Simulation summary

| compound | symmetry | system | functional | remark | computed band gap [eV] | measured |
|---|---|---|---|---|---|---|
| CuIn5 | P4/mmm | - | HSE06 | - | 0.00 | - |
| PdCdIn4 | P4/mmm | - | LDA+SOC | - | 0.00 | - |
| Al3NbO7 | Pnma | - | r2SCAN | - | 3.00 | - |
| Hf4O4TeS3 | I4mm | I4mm order with 43% unlike pairs | r2SCAN+rVV10 | - | 1.64 | - |
| Zr2SnSiO8 | Imm2 | - | SCAN | - | 3.08 | - |
| In2GaS | Cmcm | -3% biaxial strain in the (010) plane, other dimensions held | HSE06 | - | 0.00 | - |
| Ba3OS2 | P-3m1 | P-3m1 order with 17% unlike pairs | r2SCAN | - | 2.44 | - |
| Ba5As2OTe | P4/mmm | - | PBEsol+D3 | - | 0.48 | - |
| BaB2PbO6 | R-3 | - | r2SCAN | - | 2.48 | - |
| Sn3SSe2Te3 | P3m1 | - | HSE06 | - | 0.00 | - |
| Ta2Nb2Ru5Co | P-1 | - | PBEsol | doubtful: it relaxed to a cell whose proportions differ from the given one's by over 8% | 0.00 | - |
| SeS | P1 | +3% biaxial strain in the (001) plane, other dimensions held | PBEsol+D3(BJ) | - | 1.82 | - |
| Nb2Se3 | P21/m | +2.4% biaxial strain in the (100) plane | r2SCAN | - | 0.00 | unstrained Nb2Se3 (P21/m): band gap 0 eV (a metal, no gap) |
| TiTaIrNi5 | Pmm2 | - | HSE06 | - | 0.00 | - |
| In3AsSb2 | P-3m1 | +0.8% uniaxial strain along [0001] | PBEsol | - | 0.00 | - |
| TaNbTe4 | R3m | - | r2SCAN | - | 0.00 | - |
| TiNbRh6Pb4 | Cmmm | - | HISS+SOC | - | 0.00 | - |
| Zr4RuAlC2 | P-6m2 | at 8 GPa | PBEsol | - | 0.00 | - |
| Ca4TeSF4 | Cmmm | +1.2% uniaxial strain along [010] | GLLB-SC | - | 4.51 | - |
| Nb4Sn3 | I4/mmm | - | PBEsol+DMFT | - | 0.00 | - |
| Ga4Al3N2As5 | Imm2 | - | PBEsol | - | 0.00 | - |
| TiO2 | P63/mmc | - | GW (G₀W₀@PBE) | - | 5.73 | TiO2 (anatase, I41/amd): band gap 3.2 eV (bulk value) |
| Ta4P5 | I4/m | - | r2SCAN | - | 0.00 | - |
| Y2In4O9 | Cm | +2% biaxial strain in the (001) plane | r2SCAN | - | 1.94 | - |
| C2H9N4Se4P | Cc | - | HISS | - | 3.57 | - |
| KRb3Li4Te4 | Amm2 | - | evGW0@r2SCAN | - | 3.86 | - |
| Fe3Pt12Al | P4/mmm | - | HISS | not the ground state | 0.00 | - |
| Bi2Te3-type In2Te3 | - | +6.75% shear strain between [1-100] and [11-20] | HSE06+D3(BJ) | - | 0.00 | unstrained In2Te3 (sphalerite, high-temperature, F-43m): band gap 1.0 eV (298 K, approximate) |
| Mo3Au5 | Pmm2 | - | HSE06 | - | 0.00 | - |
| Ru2Ta2C3 | C2/m | - | BLYP | - | 0.00 | - |
| CdZn2O3 | P3m1 | - | HSE06 | - | 1.17 | - |
| Mn2CoAl3 | P4/mmm | - | PBEsol+DMFT | - | 0.00 | - |